Within DFT (r2SCAN), epsilon-tantalum mononitride (space group P-62m) is found to have a compression modulus of 327 GPa. Experimentally, TaN (P-62m) has a bulk modulus of 288 GPa (powder, synchrotron X-ray diffraction in a diamond anvil cell).
Within PBEsol+D3, Zn4TeSe3 (space group P-43m) is found to have a compression modulus of 69 GPa.
CsCdAs3O6 (space group R3) was studied in DFT (PBEsol), where its compression modulus equals 26 GPa.
Pt (space group Fm-3m) was studied in EAM (force field), where its compression modulus equals 281 GPa. Measurements on it find a bulk modulus of 280.1 GPa (single crystal, adiabatic).
Within MACE-MPA-0 (machine-learned potential), LaGdO2Te (space group P3m1) is found to have a compression modulus of 87 GPa.
rock-salt gallium(III) arsenide was studied in DFT (r2SCAN), where its compression modulus equals 86 GPa. In the lab, GaAs (F-43m) shows a bulk modulus of 74.8 GPa.
SnNiPF (space group P4/mmm) was studied in DFT (PBE), where its compression modulus equals 63 GPa.
Within MACE-MPA-0 (machine-learned potential), cubic zirconium oxysulfide is found to have a compression modulus of 140 GPa.
Within PET-OMAD-S+D3(BJ) (machine-learned potential), ScInN2 (space group R-3m) is found to have a compression modulus of 202 GPa.
Within RPBE, NaSnN (space group P63mc) is found to have a compression modulus of 45 GPa.
Within AM05, wurtzite zinc sulphide is found to have a compression modulus of 76 GPa. In experiments on it, the bulk modulus is 76 GPa (single crystal).
PdCoGe2 (space group Pmn21) was studied in MACE-MPA-0 (machine-learned potential), where its compression modulus equals 132 GPa.